How well do first-principles methods describe C12H8O4N2 (P-1)?

### Volume
| source | value | notes |
|---|---|---|
| experiment | 9.78 Å³/atom | 298 K, diffraction |
| r²SCAN+D3(BJ) | 9.185 Å³/atom | calculated |
| HSE06+D3 | 9.534 Å³/atom | calculated |
| rVV10 | 9.283 Å³/atom | calculated |
| HSE06+D3(BJ) | 9.481 Å³/atom | calculated |
| r²SCAN+rVV10 | 9.06 Å³/atom | calculated |
| r²SCAN+D3(BJ)-ATM | 9.293 Å³/atom | calculated |